DFT results

Calculations on the monoclinic Ba3Sb4Zn2(001) surface (C2/m) with r2SCAN+rVV10 yield a work function of 3.38 eV.
With DFT-r2SCAN, we obtain for Mn2Fe3Al4 (P-3m1) a density of 5.44 g/cm³, an energy above competing phases of 50 meV/atom, a cohesive energy of 4.10 eV/atom and a states at Fermi level of 0.50 per eV per atom.
Calculations on hexagonal BBi3O9Te (P63) with DFT-HSE06 yield a computed band gap of 4.12 eV.
With DFT-r2SCAN, we obtain for tetragonal Al6NbZr (P4/mmm) a shear modulus of 105 GPa and a Young's modulus of 245 GPa.
Calculations on orthorhombic AlO3Y (Pnma) with DFT-r2SCAN yield a formation energy of -3.65 eV per atom. In experiments on it, the formation enthalpy is -1813.4 kJ/mol (perovskite, 298 K).
With DFT-r2SCAN, we obtain for orthorhombic In2MgSc5 (Amm2) (remark: the magnetic order is undecided) a largest atomic moment of 0.47 μB, a magnetisation of 0.16 T, a size of the spin polarisation at Fermi level of 61 % and a lead of parallel spins over the best other order of 0.0 meV per magnetic atom.
With DFT-r2SCAN, we obtain for orthorhombic Co5MoTi6 (Immm) a bulk modulus of 160 GPa.
With Boltzmann equation in r2SCAN+rVV10, we obtain for monoclinic ordered AgInTe1.5S0.5 (C2) a share of the lattice thermal conductivity that is tunnelling between modes at 300 K by the Boltzmann equation in r2SCAN of 11.11 %, a ratio of the best direction's lattice thermal conductivity to the worst's at 300 K by the Boltzmann equation in r2SCAN of 1.33, a lattice thermal conductivity in its worst direction at 300 K by the Boltzmann equation in r2SCAN of 0.66 W/(m K), a mean width of the phonons, as a share of their frequency, at 300 K by the Boltzmann equation in r2SCAN of 5.82 % and a mean lattice thermal conductivity at 300 K by the Boltzmann equation in r2SCAN of 0.80 W/(m K).
With DFT-r2SCAN, we obtain for orthorhombic Fe6GeTc (Cmmm) a magnetisation of 1.89 T and a lead of parallel spins over the best other order of 31.6 meV per magnetic atom.
With DFT-r2SCAN, we obtain for the trigonal F6InLiZn(11-21) surface (P321) a surface energy of 0.67 J/m².
Calculations on the orthorhombic Si2Y(151) surface (Cmmm) with DFT-r2SCAN yield a work function of 3.86 eV. Experiment gives Si2Y (phase not stated) a work function of 3 eV.
With DFT-r2SCAN, we obtain for the (010) surface of Sc6Co5 (Immm) a work function of 3.06 eV.
With Boltzmann equation in PET-OMat, on a structure that the potential relaxed and DFT didn't, we obtain for Cu(IO3)2 (P21) (temperature: 300) (remark: without scattering by spins) a lattice thermal conductivity along b at 300 K by the Boltzmann equation in a learned potential of 0.96 W/(m K) and a lattice thermal conductivity along c at 300 K by the Boltzmann equation in a learned potential of 1.28 W/(m K).
Calculations on trigonal MoSSe (P-3m1) with r2SCAN+D4 yield a computed band gap of 0.90 eV. Measurements on MoSSe (P3m1) find an optical gap of 1.68 eV (film, 1 layer, photoluminescence).
With DFT-r2SCAN, we obtain for K2LiInAs2 (Cmce) a formation energy of -0.73 eV per atom.
Calculations on PbZrO4 (P2/c) with an optimally tuned hybrid (PBE-based, with a spin-orbit correction) yield a computed excess of the least direct gap over the band gap, by the optimally tuned hybrid of 0.16 eV.
Calculations on hexagonal GaO3Sc (P63cm) with r2SCAN with the gap of HSE06, with independent particles yield a highest principal refractive index at 450 nm of 2.03.
With DFT-r2SCAN, we obtain for the monoclinic Ge5Te6(13-1) surface (C2/m) a surface energy of 0.12 J/m².
Calculations on the (100) surface of sulvanite-type Cu3TaSe4 (P-43m) with DFT-r2SCAN yield an ionization energy of 4.68 eV.
Calculations on rhombohedral ordered CdTe0.25S0.75 (R3m) with DFT-r2SCAN yield a formation energy of -0.71 eV per atom.
Calculations on tetragonal Au3Pd2Y3 (P4/mmm) with r2SCAN+rVV10 yield a magnetic moment of 0.00 μB per atom.
With r2SCAN+rVV10, we obtain for zinc-blende BePo a lattice thermal conductivity along a at 300 K by the Boltzmann equation in r2SCAN of 53.77 W/(m K), a lattice thermal conductivity along b at 300 K by the Boltzmann equation in r2SCAN of 53.77 W/(m K), a lattice thermal conductivity along c at 300 K by the Boltzmann equation in r2SCAN of 53.77 W/(m K), a free path beyond which half of the heat is carried at 300 K by the Boltzmann equation in r2SCAN of 165.9 nm, a mean lattice thermal conductivity with one isotope of each element at 300 K by the Boltzmann equation in r2SCAN of 53.77 W/(m K) and a share of the heat-carrying phonons' scattering that is by four-phonon collisions at 300 K by the Boltzmann equation in r2SCAN of 13.0 %.
Calculations on rhombohedral ordered Ba0.5Sr0.5O (R-3m) with r2SCANh yield a formation energy of -2.84 eV per atom.
With r2SCAN+rVV10, we obtain for orthorhombic Ag2Se (P212121) a magnetic moment of 0.00 μB per atom.
With DFT-r2SCAN, we obtain for monoclinic Br6GdRb3 (C2) a computed band gap of 3.67 eV.
Calculations on triclinic GeHg3O4 (P1) with r2SCANh yield a magnetic moment of 0.00 μB per atom.
Calculations on the orthorhombic B4Mo3Ti3(122) surface (Amm2) with DFT-r2SCAN yield a surface energy of 3.01 J/m².
Calculations on the (110) surface of AgCrSnSe2S2 (Imm2) with DFT-r2SCAN yield a surface energy of 0.40 J/m².
With DFT-r2SCAN, we obtain for rhombohedral ordered Ga0.5Al0.5Sb (R3m) a lattice thermal conductivity along a at 300 K by the Boltzmann equation in r2SCAN of 42.01 W/(m K), a lattice thermal conductivity along b at 300 K by the Boltzmann equation in r2SCAN of 42.01 W/(m K), a lattice thermal conductivity along c at 300 K by the Boltzmann equation in r2SCAN of 38.55 W/(m K), a free path beyond which half of the heat is carried at 300 K by the Boltzmann equation in r2SCAN of 850.3 nm, a mean lattice thermal conductivity with one isotope of each element at 300 K by the Boltzmann equation in r2SCAN of 41.77 W/(m K) and a share of the heat-carrying phonons' scattering that is by four-phonon collisions at 300 K by the Boltzmann equation in r2SCAN of 16.8 %.
With DFT-r2SCAN, we obtain for orthorhombic CuInS5Zn3 (C2221) (temperature: 300) a lattice thermal conductivity in its best direction at 300 K by the Boltzmann equation in r2SCAN of 13.08 W/(m K), a mean lattice thermal conductivity with one isotope of each element at 300 K by the Boltzmann equation in r2SCAN of 12.19 W/(m K), a share of the heat-carrying phonons' scattering that is by four-phonon collisions at 300 K by the Boltzmann equation in r2SCAN of 15.2 %, a free path beyond which half of the heat is carried at 300 K by the Boltzmann equation in r2SCAN of 250.5 nm, a lattice thermal conductivity along a at 300 K by the Boltzmann equation in r2SCAN of 12.17 W/(m K) and a lattice thermal conductivity along b at 300 K by the Boltzmann equation in r2SCAN of 10.77 W/(m K).
With DFT-r2SCAN, we obtain for orthorhombic BiTi3 (Cmcm) a density of 7.78 g/cm³, an energy above competing phases of 38 meV/atom, a cohesive energy of 4.24 eV/atom and a states at Fermi level of 0.89 per eV per atom.
Calculations on tetragonal LiNiO4V (P4122) (temperature: 300) with Boltzmann equation in r2SCAN+U yield a mean width of the phonons, as a share of their frequency, at 300 K by the Boltzmann equation in r2SCAN+U of 2.39 % and a share of the lattice thermal conductivity that is tunnelling between modes at 300 K by the Boltzmann equation in r2SCAN+U of 9.82 %.